Q: What does PBEsol give for a gallium-for-iridium substitution in rutile IrO2 (doped with 25% gallium and biaxially strained by +0.75% in the (001) plane)?
A: The cell parameter a is 4.518 Å, the lattice parameter c is 3.113 Å, the average distance from the impurity site to the 6 nearest atoms is 1.983 Å and the ΔV/V (per-atom volumes) is -1.127 %.

Task: estimate the PBEsol result for As2STe2 (Cm).
Answer: smallest interatomic separation 2.273 Å

Task: estimate the r²SCAN result for the (100) facet of SnHfO4 (Cmmm) (slab thickness = 6.8 Å).
Answer: EA 5.7 eV

Q: What does SCAN give for a sheet of CdBr2?
A: The computed energy gap is 3.9 eV.

Task: estimate the rev-vdW-DF2 result for a bismuth-for-titanium substitution in MoTiS2Te2 (P3m1) (1 out of 4).
Answer: density of states within about 0.4 eV of the Fermi energy 0.383 states/eV per atom

Q: What does PBE give for a germanium-for-aluminum substitution in AlCo (P4/mmm) (doped at 1 in 16, biaxially strained by -0.5% in the (001) plane)?
A: The cell parameter a is 2.837 Å, the lattice parameter c is 2.876 Å, the average distance from the impurity site to the 8 nearest atoms is 2.446 Å and the ΔV/V (per-atom volumes) is 0.378 %.

Q: What does MACE-MPA-0 (machine-learned potential) give for alpha-quartz SiO2?
A: The ΔHf is -3.0 eV per atom.
When it is measured, the formation enthalpy is -910 kJ/mol, or -3.14 eV/atom (α quartz, 298 K).

Task: estimate the PBEsol result for the (110) facet of cubic diamond (C) (8.8 Å thick hydrogen-passivated film).
Answer: EA 1.0 eV

Task: estimate the WC result for the (110) facet of SnS2 (I-42d) (slab thickness = 11.7 Å).
Answer: γ_surf 0.6 J/m²

Task: estimate the PBEsol result for the (11-20) facet of BiNaS2 (R-3m) (slab thickness = 4.0 Å).
Answer: average nearest-neighbor distance 2.569 Å, slab thickness between the outermost nuclei 1.669 Å and smallest interatomic separation 2.517 Å

Q: What does PBE give for the (001) surface of W2MoSi6 (Fmmm) (20.4 Å film) (remark: doubtful: it includes the strain energy of another functional's geometry)?
A: The γ_surf is 2.3 J/m².

Q: What does PBE give for the (001) facet of NbTa2Si6 (C222) (slab thickness = 19.7 Å) (remark: doubtful: it includes the strain energy of another functional's geometry)?
A: The γ_surf is 2.4 J/m².

Task: estimate the vdW-DF2 result for a sheet of VZrS2Se2 (Pm) (1L nanosheet).
Answer: density of states within about 0.2 eV of the Fermi energy 0.449 states/eV per atom, near-EF spin polarization 81.23 % and maximum site-projected spin moment 1.301 μ_B

Q: What does SevenNet-0 (machine-learned potential) give for Ni2IrRuPt4Si8 (Cm)?
A: The ω_max(Γ) of the simulation cell is 346.2 cm⁻¹ and the mixing energy relative to Pt2IrNiSi4 and Pt2RuNiSi4 in the Pm structure is -1.252 meV atom⁻¹.

Task: estimate the vdW-DF-cx result for a sheet of WSSe (P-3m1) (4 layers).
Answer: EA 3.8 eV

Q: What does LDA give for PtNi (R-3m)?
A: The magnetic moment is 0.4 Bohr magnetons per atom.
Measurements on Ni0.5Pt0.5 (alloy, Fm-3m) find a saturation moment per atom of 0.22 μB (average moment per atom).

Task: estimate the PBEsol+D3 result for In8Sb7As (Fmm2).
Answer: ΔHf -0.1 eV per atom

Task: estimate the MACE-MPA-0 (machine-learned potential) result for WN (P63mc).
Answer: volume per atom 12 Å^3/atom
Measurements on WN (P-6m2) find a volume of 10.23 Å³/atom (diffraction).

Q: What does PBE+D3 give for AuNaF4 (I4/mcm) (remark: doubtful)?
A: The computed maximum bandgap in the neighbourhood of the Fermi energy is 2.209 eV.

Task: estimate the MACE-MPA-0+D3(BJ) (machine-learned potential) result for InAlGa2O6 (R3).
Answer: stiffness matrix element C44 78.47 GPa, ω_max(Γ) of the simulation cell 662.9 cm⁻¹, mixing energy relative to InAl3O6 and InGa3O6 in the R3 structure 0.325 meV atom⁻¹, Poisson's ratio (Voigt–Reuss–Hill average) 0.307, isotropic aggregate VP 7.149 km/s and transverse acoustic velocity vT in polycrystalline form 3.775 km/s

Task: estimate the PBE result for the (010) facet of FeTeS (Pmn21) (slab thickness = 9.6 Å) (remark: doubtful: it includes the strain energy of another functional's geometry).
Answer: γ_surf 1.1 J/m²

Q: What does r²SCAN give for the (010) facet of Zn2MgSe3 (Imm2) (slab thickness = 6.1 Å)?
A: The IP is 6.4 eV.

Task: estimate the PBE+D3 result for the (11-20) surface of In2GaP3 (P3m1) (8.1 Å film).
Answer: IP 5.2 eV

Task: estimate the LDA result for a sheet of TiSSe (P3m1) (3 layers).
Answer: cleaving energy 0.3 J/m²

Task: estimate the PBEsol result for a neutral nitrogen vacancy (next to 3 Ge) in Ge3Si3N8 (R3) (pure-element reservoirs, 28-atom supercell) (remark: doubtful).
Answer: formation energy 2.7 eV

Q: What does PBEsol give for an oxygen-for-phosphorus substitution (site 1 of 3) in Al5GaP3As3 (P3m1) (1 out of 9)?
A: The computed HOMO-LUMO energy gap ΔEHL is 0.000 eV.

Task: estimate the rev-vdW-DF2 result for SnGeS2 (Pmc21).
Answer: computed direct gap Eg,dir 1.341 eV

Q: What does PET-OMAD-S (machine-learned potential) give for the (001) facet of Ge (P43212) (5.3 Å thick hydrogen-passivated film)?
A: The surface energy γ relative to the bulk crystal and gas-phase H2 is 0.409 J/m².

Task: estimate the PBE result for the (001) surface of MgTiO3 (C2/m) (12.7 Å film) (remark: doubtful: it includes the strain energy of another functional's geometry).
Answer: γ_surf 0.6 J/m²

Q: What does PBEsol give for a neutral silicon vacancy (site 1 of 4) in Ge11Si4C (Pm) (calculated in a cell of 32 atoms)?
A: The density of states within about 0.4 eV of the Fermi energy is 0.188 states/eV per atom.

Task: estimate the PBEsol result for the (100) surface of VNbO4 (I-4m2) (5.8 Å film).
Answer: magnetic moment 0.2 Bohr magnetons per atom

Task: estimate the PET-OMat-S (machine-learned potential) result for InGa4AlN6 (P3m1).
Answer: ΔHf -0.5 eV per atom